DFT-LDA gives SiC3 in P-4m2 a static dielectric constant κ of 8.7.
Experiment gives CsI (Pm-3m) a static permittivity of 6.32 (4.2 K). DFT (PBEsol) predicts that CsCl-type cesium iodide in Pm-3m has a static dielectric constant κ of 7.8.
In the lab, unstrained Si2N2O (orthorhombic, Cmc21) shows a static permittivity of 6.1 (ceramic, sintered with Li2O additive). DFT (PBEsol) predicts that sinoite (disilicon dinitride oxide) ((010) in-plane biaxial strain of +2.4%) has a static dielectric constant κ of 6.3.
DFT (PBEsol) gives 3R-CuRhO2 (+3% (0001) biaxial strain, out-of-plane dimension fixed) (remark: doubtful) a static dielectric constant κ of 13.6.
r2SCAN meta-GGA predicts that K2Ag2GeSe4 in Fddd has a static dielectric constant κ of 12.0.
As measured, unstrained CsCl (Pm-3m) has a static permittivity of 7.2 (infrared reflectivity oscillator fit). DFT (PBEsol) predicts that B1 cesium chloride (-1% axial strain in the [111] direction) has a static dielectric constant κ of 6.0.
Measurements on Hf0.5Zr0.5O2 (alloy) find a static permittivity of 61 (10 nm film, 1 kHz, zero bias, oxygen-deficient (0.1 s ozone dose), mixed orthorhombic/tetragonal, small-signal capacitance). DFT-LDA gives HZO in I-4m2 a static dielectric constant κ of 13.4.
DFT (PBEsol) predicts that YAlN2 in R-3m has a static dielectric constant κ of 34.2.
r2SCAN meta-GGA predicts that YGaN2 in R-3m has a static dielectric constant κ of 54.8.
DFT (PBEsol) gives GeSiO4 in P2_1/c a static dielectric constant κ of 18.4.
DFT (PBEsol) predicts that MgZn3O4 in R3m (remark: doubtful) has a static dielectric constant κ of 8.9.
DFT (PBEsol) gives antifluorite Li2Te in Fm-3m (-4.5% uniaxial strain along [001]) a static dielectric constant κ of 8.2.
DFT (PBE) gives BAl2PAs2 in Imm2 (remark: doubtful) a static dielectric constant κ of 11.9.
As measured, unstrained Na2MoO4 (α, Fd-3m) has a static permittivity of 4.1 (ceramic, at 13.394 GHz, sintered at 660 °C). r2SCAN meta-GGA predicts that α-sodium molybdate ((001) in-plane biaxial strain of +1%) has a static dielectric constant κ of 6.2.
PBE+D3(BJ) predicts that SnPtS2Se2 in Pm (remark: doubtful) has a static dielectric constant κ of 22.4.
DFT (PBEsol) gives AlGaN2 in P3m1 a static dielectric constant κ of 9.4.